First-principles data

formula & symmetry & case & functional & remark & result & experiment \\
\hline
Al3BC3 & P6_3cm & - & r2SCAN & - & mean atomic volume 11.4 Å³ per atom & - \\
ordered AgIn0.5Al0.5Se2 & I-4 & - & r²SCAN+rVV10 & - & compression modulus 57 GPa & - \\
Ge2Sc5Se2 & Cmce & - & r²SCAN+rVV10 & - & heat of formation -1.30 eV atom⁻¹ & - \\
F48In8NbSc7 & R-3 & - & r2SCAN & - & mean atomic volume 15.2 Å³ per atom & - \\
Gd3ScTa12O36 & Cm & - & r2SCAN & - & mean atomic volume 12.4 Å³ per atom & - \\
Fe3Pt2 & I4/mmm & (105) surface & RPBE & - & H adsorption energy (RPBE) -0.50 eV & - \\
CaAu3Ga3 & P21/m & interstitial B & r2SCAN & with the framework broken & B binding energy (one added atom) -1.56 eV & - \\
LaP7 & P2_1/c & - & r²SCAN+rVV10 & - & mean atomic volume 20.4 Å³ per atom & - \\
stannite Cu2HgS4Sn & - & face: (0 0 1) & a learned potential, on slabs that it relaxed and DFT didn't & - & area-weighted surface energy of the Wulff shape (MLIP-relaxed slabs, no DFT relaxation) 0.54 J/m^2; relative area of the predominant {hkl} family on the equilibrium crystal shape (ECS), from MLIP-optimized slabs without DFT reoptimization 46 %; flatness of the Wulff polyhedron based on surface slabs relaxed only with a machine-learned force field 1.42; Wulff shape elongation (MLIP-relaxed slabs, no DFT relaxation) 1; ECS sphericity from MLFF-relaxed slabs without DFT relaxation 0.91; Wulff area fraction of {001} from slabs relaxed with a machine-learned potential and not with DFT 30.6 % & - \\
AsCdSb & P3m1 & - & r²SCAN+rVV10 & - & theoretical band gap 0.00 eV & - \\
P3Ti5 & Pnma & (100)-oriented surface & r2SCAN & - & surface formation energy 1.82 J/m^2 & - \\
CdCu2GeS2Te2 & C2 & interstitial Cl & r²SCAN, against HSE06's band edges & - & donor ionization energy 0.70 eV; energy of the defect's acceptor level (E_VBM = 0) 0.70 eV; depth of the defect's deepest level from the nearer band edge 0.35 eV & - \\
As3GaGeZn & P222_1 & - & r2SCAN & - & ρ_calc 5.29 g/cm³; energy relative to competing phases 3 meV atom⁻¹; E_coh 3.09 eV atom⁻¹ & - \\
sulvanite-type copper niobium sulfide & - & (100)-oriented surface & r2SCAN & - & valence band maximum below the vacuum level 4.81 eV & - \\
wurtzite-stannite Cu2ZnGeS4 & Pmn21 & (010) surface & r²SCAN+rVV10 & - & surface formation energy 0.44 J/m^2 & - \\
V6CoSi & Pm-3 & (211) surface, no spin & r2SCAN & - & electron work function 4.21 eV & - \\
ThCr2Si2-type Ir2LaSi2 & - & (105)-oriented surface & PBEsol & - & electron work function 3.60 eV & - \\
BRbS2 & R-3c & - & the study of doping limits (r²SCAN+rVV10, against HSE06's band edges) & - & CBM energy minus n-type Fermi-level pinning energy 0.86 eV & - \\
BMn6Si2 & P-62m & - & r2SCAN & - & elongation of the equilibrium crystal shape 1; flatness of the crystal's equilibrium form 1.024; surface area fraction of the dominant form on the equilibrium crystal shape 39 %; Wulff-shape surface energy Σγ_hkl A_hkl/ΣA_hkl 1.96 J/m^2; formation energy of a 5 nm nanoparticle -0.126 eV atom⁻¹; Wadell sphericity of the Wulff polyhedron 0.96 & - \\
AlO3Sb & R-3 & - & r²SCAN+rVV10 & - & heat of formation -2.41 eV atom⁻¹ & - \\
MnTa2O6 & P42/mnm & - & HSE06 & - & theoretical minimum direct band gap 3.27 eV; ρ_calc 8.02 g/cm³; energy relative to competing phases 7 meV atom⁻¹ & MnTa2O6 (tantalite, Pbcn): density 8.1 g/cm³ \\
La2MoO6 & I-42m & - & HSE06 & - & theoretical minimum direct band gap 5.15 eV & band gap 3.65 eV (powder, absorption edge from reflection spectrum) \\
O4TiV2 & Fd-3m & (130)-oriented surface, on: cation & r²SCAN+U & with the H2O split & adsorption energy for H2O bound to a cationic metal or metalloid centre -2.77 eV; E_ads(H2O) − E_ads(NH3) on a metal or metalloid ion -1.33 eV & - \\
Cu15Ge8Mg8NbTe32 & I-4 & - & r²SCAN+rVV10 & - & heat of formation -0.28 eV atom⁻¹ & - \\
Fe9O10 & P-1 & - & r²SCAN+U & - & heat of formation -1.48 eV atom⁻¹ & - \\
FeLaO4Sr & I4mm & - & r²SCAN+U & - & largest local moment 3.86 Bohr magnetons; saturation magnetic polarisation J_s 0.00 T; magnetic energy difference ΔE = E_other − E_FM (lowest-energy other order) -228 meV per magnetic atom & FeLaO4Sr (K2NiF4 type, I4/mmm): ordered moment 4.96 μB (single crystal, for Fe) \\
Fe3MnO5 & Cmcm & - & r²SCAN+U & - & theoretical band gap 1.26 eV & - \\
InSnCl3 & R-3 & (0001) surface & DD-RSH-CAM, as a correction to r²SCAN+rVV10 & about 0.6 eV more on a face of like energy & EA (DD-RSH-CAM) 1.74 eV; E_vac − E_VBM (DD-RSH-CAM, lowest-energy surface) 5.69 eV & - \\
Au2Bi3Na3 & Cmcm & - & r2SCAN & - & shear modulus μ 9 GPa; Young's modulus of elasticity 25 GPa & - \\
CuGaMnS3 & C222_1 & - & r²SCAN+rVV10 & - & ρ_calc 4.10 g/cm³; energy relative to competing phases 6 meV atom⁻¹; E_coh 4.14 eV atom⁻¹ & - \\
MgSbF5 & P21/c & - & HSE06 & - & mean atomic volume 14.1 Å³ per atom & - \\
ZnMnSi2O6 & C2/c & - & r²SCAN+U & - & shear modulus μ 55 GPa; Young's modulus of elasticity 140 GPa & - \\